Formula & Symmetry & System & Functional & Remark & Result & observed \\
\hline
YHfFe2Co2 & Imm2 & - & MACE-MPA-0 (machine-learned potential) & - & arithmetic mean of the Voigt and Reuss shear moduli 43.17 GPa; Young's modulus E in the Hill approximation 116.2 GPa & - \\
monoclinic Y$_{2}$LiNaSe$_{4}$ & Cm, no. 8 & - & SevenNet-l3i5 (machine-learned potential) & - & arithmetic mean of the Voigt and Reuss shear moduli 22.73 GPa; Young's modulus E in the Hill approximation 57.08 GPa; Poisson's ratio (Voigt–Reuss–Hill average) 0.256; aggregate compressional wave velocity V$_{P}$ 3.966 km/s; polycrystalline transverse sound velocity 2.273 km/s; Debye temperature Θ$_{D}$ from the average sound velocity 258.1 K & - \\
Cd2SSe & R3m & - & PW91 & - & arithmetic mean of the Voigt and Reuss shear moduli 15.67 GPa; Young's modulus E in the Hill approximation 42.67 GPa; second-order elastic constant C$_{11}$ 76.62 GPa; second-order elastic constant C$_{12}$ 40.04 GPa; second-order elastic constant C$_{13}$ 36.21 GPa & - \\
monoclinic Al$_{6}$GaYN$_{8}$ & C2/m, no. 12 & - & MACE-MPA-0 (machine-learned potential) & - & arithmetic mean of the Voigt and Reuss shear moduli 135.1 GPa; Young's modulus E in the Hill approximation 336.5 GPa; Poisson's ratio (Voigt–Reuss–Hill average) 0.245; aggregate compressional wave velocity V$_{P}$ 9.240 km/s; polycrystalline transverse sound velocity 5.371 km/s; Debye temperature Θ$_{D}$ from the average sound velocity 835.2 K & - \\
tetragonal ZnHgBa$_{2}$O$_{4}$ & P4/mmm, no. 123 & - & PET-OMat-S (machine-learned potential) & - & arithmetic mean of the Voigt and Reuss shear moduli 21.52 GPa; Young's modulus E in the Hill approximation 56.86 GPa; second-order elastic constant C$_{11}$ 100.8 GPa; second-order elastic constant C$_{12}$ 47.33 GPa; second-order elastic constant C$_{13}$ 25.55 GPa; second-order elastic constant C$_{33}$ 84.33 GPa & - \\
cubic SnPbBa$_{2}$O$_{6}$ & Fm$\bar{3}$m, no. 225 & - & r²SCAN & doubtful & arithmetic mean of the Voigt and Reuss shear moduli 84.35 GPa; Young's modulus E in the Hill approximation 206.5 GPa; second-order elastic constant C$_{11}$ 246.6 GPa; second-order elastic constant C$_{12}$ 63.63 GPa; second-order elastic constant C$_{44}$ 79.89 GPa; Poisson's ratio (Voigt–Reuss–Hill average) 0.224 & - \\
LaNaTi2O6 & P4/mmm & - & GGA-PBE & - & arithmetic mean of the Voigt and Reuss shear moduli 92.57 GPa; Young's modulus E in the Hill approximation 236.7 GPa; second-order elastic constant C$_{11}$ 316.9 GPa; second-order elastic constant C$_{12}$ 88.85 GPa; second-order elastic constant C$_{13}$ 121.0 GPa & - \\
tetragonal AuPt$_{2}$Fe & P4/mmm, no. 123 & - & EAM (force field) & not the ground state & arithmetic mean of the Voigt and Reuss shear moduli 65.16 GPa; Young's modulus E in the Hill approximation 179.6 GPa; second-order elastic constant C$_{11}$ 299.1 GPa; second-order elastic constant C$_{12}$ 208.7 GPa; second-order elastic constant C$_{13}$ 220.4 GPa; second-order elastic constant C$_{33}$ 310.0 GPa & - \\
hexagonal boron phosphide & P$\bar{6}$m2, no. 187 & - & DFT-LDA & - & arithmetic mean of the Voigt and Reuss shear moduli 47.86 GPa; Young's modulus E in the Hill approximation 118.0 GPa; total energy with respect to the P63/mmc structure 2.41 meV/atom; Poisson's ratio (Voigt–Reuss–Hill average) 0.233 & BP (F-43m): shear modulus 136 GPa, Young's modulus 324 GPa, Poisson's ratio 0.19 \\
monoclinic Pd$_{3}$PtTi$_{4}$Si$_{8}$ & Pm, no. 6 & - & PET-MAD-S 1.6 (machine-learned potential) & - & arithmetic mean of the Voigt and Reuss shear moduli 52.16 GPa; Young's modulus E in the Hill approximation 138.2 GPa & - \\
wurtzite InN & P63mc & - & MACE-MPA-0 (machine-learned potential) & - & arithmetic mean of the Voigt and Reuss shear moduli 52.08 GPa; Young's modulus E in the Hill approximation 135.4 GPa; second-order elastic constant C$_{11}$ 189.4 GPa; second-order elastic constant C$_{12}$ 87.87 GPa; second-order elastic constant C$_{13}$ 69.49 GPa; second-order elastic constant C$_{33}$ 183.2 GPa & C12 104 GPa (298 K); InN (P63mc): C11 225 GPa (film, grazing-incidence inelastic x-ray scattering), C13 108 GPa (film, grazing-incidence inelastic x-ray scattering), C33 265 GPa (film, grazing-incidence inelastic x-ray scattering) \\
Ag3Cu3Sn2 & Pm & - & PET-OMAD-S (machine-learned potential) & - & arithmetic mean of the Voigt and Reuss shear moduli 32.49 GPa; Young's modulus E in the Hill approximation 88.21 GPa & - \\
Cs3Cl2Br & Immm & - & vdW-DF-cx & - & arithmetic mean of the Voigt and Reuss shear moduli 6.34 GPa; Young's modulus E in the Hill approximation 16.54 GPa; Poisson's ratio (Voigt–Reuss–Hill average) 0.304; aggregate compressional wave velocity V$_{P}$ 2.541 km/s; polycrystalline transverse sound velocity 1.349 km/s & - \\
Nb8Ni2SiSb & P422 & - & PET-OMat-S (machine-learned potential) & - & arithmetic mean of the Voigt and Reuss shear moduli 71.58 GPa; Young's modulus E in the Hill approximation 188.6 GPa; second-order elastic constant C$_{11}$ 253.2 GPa; second-order elastic constant C$_{12}$ 135.8 GPa; second-order elastic constant C$_{13}$ 130.7 GPa; second-order elastic constant C$_{33}$ 248.4 GPa & - \\
In2GaAlS6 & No. 146 & - & SevenNet-0 (machine-learned potential) & - & arithmetic mean of the Voigt and Reuss shear moduli 15.46 GPa; Young's modulus E in the Hill approximation 43.21 GPa; second-order elastic constant C$_{11}$ 113.4 GPa; second-order elastic constant C$_{12}$ 72.85 GPa; second-order elastic constant C$_{13}$ 43.24 GPa; second-order elastic constant C$_{33}$ 95.65 GPa & - \\
MgCdPI & P3m1 & - & PBEsol+D3(BJ) & - & arithmetic mean of the Voigt and Reuss shear moduli 7.89 GPa; Young's modulus E in the Hill approximation 21.89 GPa; second-order elastic constant C$_{11}$ 78.48 GPa; second-order elastic constant C$_{12}$ 45.47 GPa; second-order elastic constant C$_{13}$ 9.06 GPa & - \\
monoclinic ordered SnSe$_{1.25}$S$_{0.75}$ & Cm, no. 8 & - & MACE-MPA-0+D3(BJ) (machine-learned potential) & - & arithmetic mean of the Voigt and Reuss shear moduli 19.86 GPa; Young's modulus E in the Hill approximation 49.04 GPa; Poisson's ratio (Voigt–Reuss–Hill average) 0.234 & - \\
hexagonal zinc sulfide & P6$_{2}$22, no. 180 & - & PET-MAD-S 1.6+D3(BJ) (machine-learned potential) & - & arithmetic mean of the Voigt and Reuss shear moduli 43.37 GPa; Young's modulus E in the Hill approximation 112.2 GPa; Poisson's ratio (Voigt–Reuss–Hill average) 0.294; aggregate compressional wave velocity V$_{P}$ 5.656 km/s; polycrystalline transverse sound velocity 3.057 km/s; Debye temperature Θ$_{D}$ from the average sound velocity 391.8 K & ZnS (F-43m): longitudinal speed of sound 5.398 km/s (295 K, Voigt-Reuss-Hill average of measured elastic constants); ZnS (phase not stated): Young's modulus 74.5 GPa (FLIR grade); ZnS (sphalerite, F-43m): shear modulus 32.3 GPa (isotropic polycrystalline average), Poisson's ratio 0.31, transverse speed of sound 2.56 km/s (mean value for mineral); ZnS (zincblende, F-43m): Debye temperature 315 K \\
monoclinic lithium indium tungstate & P2, no. 3 & - & PET-OMAD-S+D3(BJ) (machine-learned potential) & - & arithmetic mean of the Voigt and Reuss shear moduli 50.06 GPa; Young's modulus E in the Hill approximation 131.4 GPa; Poisson's ratio (Voigt–Reuss–Hill average) 0.313; aggregate compressional wave velocity V$_{P}$ 4.942 km/s; polycrystalline transverse sound velocity 2.579 km/s; Debye temperature Θ$_{D}$ from the average sound velocity 382.2 K & - \\
GaP & P63mc & on the lattice of InP & GGA-PBE & doubtful & arithmetic mean of the Voigt and Reuss shear moduli 32.08 GPa; Young's modulus E in the Hill approximation 61.37 GPa; second-order elastic constant C$_{11}$ 63.58 GPa; second-order elastic constant C$_{12}$ -1.33 GPa; second-order elastic constant C$_{13}$ -5.65 GPa; second-order elastic constant C$_{33}$ 67.45 GPa & unstrained GaP (F-43m): Young's modulus 139 GPa (polycrystal, 298 K); unstrained GaP (zincblende, F-43m): shear modulus 58 GPa (isotropic polycrystal average) \\
hexagonal lithium arsenide & P6/mmm, no. 191 & - & PET-OMAD-S+D3(BJ) (machine-learned potential) & - & arithmetic mean of the Voigt and Reuss shear moduli 13.30 GPa; Young's modulus E in the Hill approximation 34.49 GPa; second-order elastic constant C$_{11}$ 78.36 GPa; second-order elastic constant C$_{12}$ 12.33 GPa; second-order elastic constant C$_{13}$ -3.56 GPa; second-order elastic constant C$_{33}$ 87.20 GPa & - \\
orthorhombic ordered Si$_{0.5}$Ge$_{0.5}$ & Pmm2, no. 25 & - & SevenNet-0 (machine-learned potential) & - & arithmetic mean of the Voigt and Reuss shear moduli 33.02 GPa; Young's modulus E in the Hill approximation 85.79 GPa & - \\
monoclinic Zn$_{3}$CdSTe$_{3}$ & Pm, no. 6 & - & Stillinger-Weber (force field) & - & arithmetic mean of the Voigt and Reuss shear moduli 24.88 GPa; Young's modulus E in the Hill approximation 65.58 GPa & - \\
Mo2ZrSi2 & I4/mmm & - & SevenNet-l3i5 (machine-learned potential) & - & arithmetic mean of the Voigt and Reuss shear moduli 52.48 GPa; Young's modulus E in the Hill approximation 143.3 GPa; second-order elastic constant C$_{11}$ 197.3 GPa; second-order elastic constant C$_{12}$ 166.0 GPa; second-order elastic constant C$_{13}$ 132.8 GPa; second-order elastic constant C$_{33}$ 385.0 GPa & - \\
orthorhombic Ti$_{3}$VSi$_{4}$ & Pmmm, no. 47 & - & PET-OMAD-S (machine-learned potential) & - & arithmetic mean of the Voigt and Reuss shear moduli 53.10 GPa; Young's modulus E in the Hill approximation 141.8 GPa & - \\
orthorhombic Cu$_{3}$Pt$_{3}$Si$_{2}$ & Pmmm, no. 47 & - & PET-OMat-S (machine-learned potential) & - & arithmetic mean of the Voigt and Reuss shear moduli 44.93 GPa; Young's modulus E in the Hill approximation 124.7 GPa & - \\
trigonal NiPd$_{2}$Co & P3m1, no. 156 & - & EAM (force field) & - & arithmetic mean of the Voigt and Reuss shear moduli 52.62 GPa; Young's modulus E in the Hill approximation 142.8 GPa; second-order elastic constant C$_{11}$ 253.7 GPa; second-order elastic constant C$_{12}$ 149.4 GPa; second-order elastic constant C$_{13}$ 110.6 GPa; second-order elastic constant C$_{33}$ 253.4 GPa & - \\
tetragonal ordered Sc$_{0.75}$In$_{0.25}$N & I4/mmm, no. 139 & - & GGA-PBE & - & arithmetic mean of the Voigt and Reuss shear moduli 128.9 GPa; Young's modulus E in the Hill approximation 314.7 GPa; second-order elastic constant C$_{11}$ 331.2 GPa; second-order elastic constant C$_{12}$ 116.4 GPa; second-order elastic constant C$_{13}$ 117.9 GPa & - \\
monoclinic In$_{4}$PO$_{4}$I & C2/m, no. 12 & - & MACE-MPA-0 (machine-learned potential) & - & arithmetic mean of the Voigt and Reuss shear moduli 21.59 GPa; Young's modulus E in the Hill approximation 58.36 GPa; Poisson's ratio (Voigt–Reuss–Hill average) 0.352; aggregate compressional wave velocity V$_{P}$ 4.043 km/s; polycrystalline transverse sound velocity 1.933 km/s; Debye temperature Θ$_{D}$ from the average sound velocity 240.1 K & - \\
cubic palladium ditelluride & Pa$\bar{3}$, no. 205 & - & r²SCAN & - & arithmetic mean of the Voigt and Reuss shear moduli 24.62 GPa; Young's modulus E in the Hill approximation 66.63 GPa; second-order elastic constant C$_{11}$ 106.0 GPa; second-order elastic constant C$_{12}$ 60.45 GPa; second-order elastic constant C$_{44}$ 25.92 GPa; Poisson's ratio (Voigt–Reuss–Hill average) 0.353 & - \\
orthorhombic WVC$_{2}$ & Pmm2, no. 25 & - & MACE-MPA-0 (machine-learned potential) & - & arithmetic mean of the Voigt and Reuss shear moduli 187.5 GPa; Young's modulus E in the Hill approximation 486.1 GPa; Poisson's ratio (Voigt–Reuss–Hill average) 0.296; aggregate compressional wave velocity V$_{P}$ 7.701 km/s; polycrystalline transverse sound velocity 4.143 km/s; Debye temperature Θ$_{D}$ from the average sound velocity 642.7 K & - \\
orthorhombic Ge$_{2}$N$_{2}$O & Imm2, no. 44 & - & MACE-MPA-0 (machine-learned potential) & - & arithmetic mean of the Voigt and Reuss shear moduli 45.85 GPa; Young's modulus E in the Hill approximation 114.3 GPa; total energy with respect to the Cmc21 structure 28.83 meV/atom & - \\